Compound & Space group & Case & Method & Remark & Result & observed \\
\hline
IrPtNi3Al5 & No. 99 & (001) in-plane biaxial strain of +1.2% & r2SCAN meta-GGA & - & mean density of states in a window of roughly ±0.2 eV centred on EF 0.334 states/eV per atom; strain-induced change in total energy 2.152 meV/atom; mean in-plane stress σ∥ (positive = tensile) 2.374 GPa & - \\
PdCo3B2 & No. 42 & - & PET-OMat-S (machine-learned potential) & without LO-TO splitting & highest optical phonon frequency at Γ 494 cm⁻¹ & - \\
MgIn2Se4 & No. 111 & - & PET-OMat-S (machine-learned potential) & - & atomic volume 29.6 A^3/atom & - \\
Nb4W2RhCu & No. 166 & - & SevenNet-0 (machine-learned potential) & - & atomic volume 16.4 A^3/atom & - \\
Cd3Zn2Se2Te3 & No. 160 & under +2.25% shear between [1-100] and [0001] & DFT (PBEsol) & - & hole effective mass (harmonic mean over directions) 0.170 m0; strain-induced change in total energy 0.704 meV/atom; stress in shear 0.341 GPa & - \\
Ga5C3N & P63mc & - & PET-MAD-S 1.6+D3(BJ) (machine-learned potential) & - & bulk modulus B 156 GPa & - \\
Zr2CrAu & No. 123 & lattice fixed to that of Zr2MoAu & SCAN & - & mean density of states in a window of roughly ±0.2 eV centred on EF 0.855 states/eV per atom; ⟨vF⟩ 3.412 10⁵ m/s & - \\
BaNiGe2 & No. 63 & lattice fixed to that of CaNiGe2 & DFT (PBEsol) & - & bulk modulus B 141 GPa & - \\
MnNiZn6 & No. 139 & under an applied pressure of 12 GPa & PBEsol+DMFT & - & largest screened d-shell local moment in the paramagnetic phase 1.122 μ_B; largest unscreened (instantaneous) d-shell local moment 2.244 μ_B; quasiparticle mass renormalisation 1.829 & - \\
SrPd4O8 & No. 166 & (0001) in-plane biaxial strain of -3% & AM05 & doubtful: the average over energy may be far from the value at the Fermi level itself, and can even change the other way & mean density of states in a window of roughly ±0.4 eV centred on EF 0.848 states/eV per atom & - \\
NbAu & No. 123 & (001) in-plane biaxial strain of +2% & HISS & - & theoretical VBM–CBM gap 0.00 eV & - \\
Fe3CoMnNi & No. 99 & - & optB86b-vdW & - & mean density of states in a window of roughly ±0.2 eV centred on EF 1.391 states/eV per atom; spin polarisation of the electronic states near the Fermi level -24.94 %; maximum local spin moment 2.680 μ_B & - \\
Fe3SnGe & No. 166 & parallel spin configuration & r2SCAN meta-GGA & - & mean density of states in a window of roughly ±0.2 eV centred on EF 0.595 states/eV per atom; spin polarisation of the electronic states near the Fermi level -16.66 %; maximum local spin moment 2.568 μ_B & - \\
La2AgAuO4 & P-1 & +2% uniaxial strain along [010] & r2SCAN-L & - & electron band mass 0.66 m0 & - \\
FePtCu & No. 44 & 120° spin spiral & DFT (PBEsol) & - & magnetic moment per atom 0.00 Bohr magnetons per atom & - \\
C16H10ZnN4O2 & No. 2 & - & vdW-DF & - & theoretical VBM–CBM gap 2.57 eV & - \\
NaNCO & No. 160 & - & mBJ & - & electron band mass 0.71 m0 & - \\
double perovskite Sr2CoNbO6 & No. 225 & - & RPA@r2SCAN & - & E_form -2.70 eV/atom & - \\
Cs2AuBi & No. 63 & (100) in-plane biaxial strain of -3% & r2SCAN meta-GGA & - & hole effective mass (harmonic mean over directions) 1.453 m0; strain-induced change in total energy 8.479 meV/atom; mean in-plane stress σ∥ (positive = tensile) -1.008 GPa & - \\
VIrCoGa & No. 216 & - & DFT (PBEsol) & - & atomic volume 12.8 A^3/atom & - \\
Ta5Si2C7 & No. 160 & lattice fixed to that of Ge5Si2C7 & TM & - & mean density of states in a window of roughly ±0.4 eV centred on EF 0.672 states/eV per atom & - \\
PbSiO3 & P2/c & - & SevenNet-0 (machine-learned potential) & - & atomic volume 15.7 A^3/atom & volume 14.93 Å³/atom (diffraction) \\
C10H16O5 & No. 1 & under an applied pressure of 2 GPa & HSE06+D3 & - & theoretical VBM–CBM gap 7.26 eV & - \\
PtNiAl2 & No. 225 & - & r2SCAN meta-GGA & - & mean density of states in a window of roughly ±0.4 eV centred on EF 0.399 states/eV per atom & - \\
NdScSb & I4/mmm & - & r2SCAN meta-GGA & - & magnetic moment per atom 1.68 Bohr magnetons per atom & - \\
MgRh4CoGa2 & No. 123 & under +3.6% shear between [001] and [110] & HSE06 hybrid DFT & - & mean density of states in a window of roughly ±0.2 eV centred on EF 0.289 states/eV per atom; spin polarisation of the electronic states near the Fermi level -13.21 %; maximum local spin moment 2.475 μ_B & - \\
GeSnO2I2 & No. 99 & lattice fixed to that of GeSnO2Br2 & r2SCAN meta-GGA & - & mean density of states in a window of roughly ±0.2 eV centred on EF 0.476 states/eV per atom & - \\
Fe4PtPd2Ni3 & No. 99 & - & DFT (PBEsol) & - & bulk modulus B 214 GPa & - \\
Al7NP6 & No. 160 & - & HSE06 hybrid DFT & - & theoretical VBM–CBM gap 1.53 eV & - \\
SnSiO4 & No. 216 & - & rigid-ion Morse (force field) & - & atomic volume 22.5 A^3/atom & - \\
CsCl-type YSb & - & - & LAK & - & mean density of states in a window of roughly ±0.2 eV centred on EF 0.694 states/eV per atom & - \\
Sc6CrIr5 & No. 71 & - & PET-OMat-S (machine-learned potential) & - & atomic volume 17.0 A^3/atom & - \\